Calculated properties

Compound, Symmetry, System, Method, Remark, Top optical phonon [cm-1], experiment
lanthanum scandate, P3m1, -, PW91, without LO-TO splitting, 568, -
hexagonal GST-147, -, -, rVV10, without LO-TO splitting, 159, -
B2 nickel monoaluminide, Pm-3m, on the lattice of NiGa, PBE, "doubtful: differences from other cells or methods may come from unequal k-meshes, smearings or other settings; without LO-TO splitting", 275, -
cubic Laves phase CaPd2, -, -, PBEsol, without LO-TO splitting, 258, -
In2SeS, -, sheet, r²SCAN, without LO-TO splitting, 276, -
TiMn3O6, R3, -, MACE-MPA-0 (machine-learned potential), without LO-TO splitting, 593, -
Mg2HgSeTe2, I-4m2, -, PET-MAD-S 1.6 (machine-learned potential), without LO-TO splitting, 289, -
hafnium disulfide, -, "two-dimensional crystal, +1.5% uniaxial strain in its plane, at right angles to a shortest lattice vector", MACE-MPA-0 (machine-learned potential), without LO-TO splitting, 321, -
Al2PAs, R-3m, -, PBEsol, without LO-TO splitting, 325, -
scandium chloride, R-3, "+4.5% biaxial strain in the (0001) plane, other dimensions held", PBE+D3(BJ), without LO-TO splitting, 326, -
CdSnSbCl, Amm2, -, PET-OMAD-S (machine-learned potential), without LO-TO splitting, 147, -
zinc oxide, -, -, PBEsol, without LO-TO splitting, 532, "highest zone-centre phonon 552 cm⁻¹ (the silent B1 mode, at 10 K, by inelastic neutron scattering, on a single crystal)"
tungsten trioxide, Cmcm, -1% uniaxial strain along [100], PBE, without LO-TO splitting, 966, -
CuPt-ordered Ga2PAs, R3m, -, PET-OMat-S (machine-learned potential), without LO-TO splitting, 337, -
YSc, P-6m2, +1.2% biaxial strain in the (0001) plane, PBE, without LO-TO splitting, 190, -
TaRhCo2, P4/mmm, -, r2SCAN+rVV10, without LO-TO splitting, 271, -
wurtzite zinc selenide, P6_3mc, -, r²SCAN, without LO-TO splitting, 214, "ZnSe (zinc blende, F-43m): highest zone-centre phonon 205 cm⁻¹ (powder, 300 K, Raman scattering)"
HfZr2VO8, Pmm2, -, PET-OMat-S (machine-learned potential), without LO-TO splitting, 663, -
NaCl-type lutetium bismuthide, -, -, r²SCAN, without LO-TO splitting, 114, -
Co4PtSi10, C2/m, -, MACE-MPA-0 (machine-learned potential), without LO-TO splitting, 372, -
In2ScAlO6, P-6m2, -, PBEsol, without LO-TO splitting, 732, -
K2NiO2, I4/mmm, "-3.6% biaxial strain in the (001) plane, other dimensions held", SevenNet-l3i5 (machine-learned potential), without LO-TO splitting, 843, -
Ge2SSe, R-3m, -, PET-OMat-S (machine-learned potential), without LO-TO splitting, 178, -
TaWC2, P4/mmm, +1.5% biaxial strain in the (001) plane, PET-OMAD-S (machine-learned potential), without LO-TO splitting, 639, -